Simulation summary

ordered Sn₀.₇₅Ge₀.₂₅O₂ in P2/m, No. 10 / GGA-PBEsol / volume per atom 11.5 Å^3/atom
ordered Ga₀.₅Al₀.₅As in P3m1, No. 156 / PET-OMAD-S (machine-learned potential) / volume per atom 22.8 Å^3/atom
GaNO₄ in I4̄, No. 82 / SevenNet-0 (machine-learned potential) / volume per atom 12.2 Å^3/atom
ordered Sr₁.₅Ca₀.₅Pd₂In in P1, No. 1 / DFT-LDA / volume per atom 23.3 Å^3/atom
ordered YSc₁.₅AlIn₀.₅N₄ in Pmm2, No. 25 / r²SCAN / volume per atom 11.7 Å^3/atom
SnO₂ (tin dioxide) in P3₁21, No. 152 / MACE-MPA-0+D3(BJ) (machine-learned potential) / volume per atom 15.8 Å^3/atom [measured: SnO2 (P42/mnm): volume 11.91 Å³/atom (diffraction)]
Cd₂AsBr in R3m, No. 160 / PBE+D3(BJ) / volume per atom 30.8 Å^3/atom
CaCd2P2 in P-3m1 / PET-OMAD-S+D3(BJ) (machine-learned potential) / volume per atom 20.7 Å^3/atom [measured: volume 22.28 Å³/atom (diffraction)]
ordered Ba₀.₅Sr₀.₂₅Ca₀.₂₅ZrO₃ in I4/mmm, No. 139 / rigid-ion Morse (force field) / volume per atom 14.5 Å^3/atom
1T-hafnium diselenide / PET-OMat-S+D3(BJ) (machine-learned potential) / volume per atom 24.3 Å^3/atom
AlCuCoV in P4mm, No. 99 / SevenNet-l3i5 (machine-learned potential) (remark: doubtful: it relaxed to a cell whose proportions differ from the given one's by over 8%) / volume per atom 12.7 Å^3/atom
In₈Ag₃Ni in P422, No. 89 / SevenNet-0 (machine-learned potential) / volume per atom 22.3 Å^3/atom
ordered In₀.₂₅Ga₀.₇₅Se in Pm, No. 6 / PBE+D3(BJ) / volume per atom 25.6 Å^3/atom
WSeTe in Pnma, No. 62 / r2SCAN+D3(BJ) / volume per atom 23.3 Å^3/atom
ordered ZnTe₀.₅S₀.₅ in P4̄m2, No. 115 / PBE+U+D3(BJ) / volume per atom 23.7 Å^3/atom
thortveitite-type cadmium pyrovanadate / PET-OMat-S (machine-learned potential) / volume per atom 14.9 Å^3/atom [measured: Cd2V2O7 (P-1): volume 12.79 Å³/atom (296 K, diffraction)]
FePd3 in Pmmm / GGA-PBE / volume per atom 14.7 Å^3/atom
AlGa₂YN₄ in Cmm2, No. 35 / MACE-MPA-0+D3(BJ) (machine-learned potential) / volume per atom 12.5 Å^3/atom
Nb₄C₅ in I4/m, No. 87 / GGA-PBEsol / volume per atom 11.9 Å^3/atom
Nb₂CN in Imm2, No. 44 / GGA-PBE / volume per atom 11.2 Å^3/atom
LaYO2I2 in Imma / r2SCAN+D3(BJ) / volume per atom 25.2 Å^3/atom
BiPb in Fm3̄m, No. 225 / GGA-PBEsol / volume per atom 32.9 Å^3/atom
Al₈CuRhPtCo in Cmmm, No. 65 / GGA-PBEsol / volume per atom 16.3 Å^3/atom
Bi2Te3 in R-3m / PBE+rVV10L / volume per atom 34.8 Å^3/atom [measured: volume 33.87 Å³/atom (diffraction)]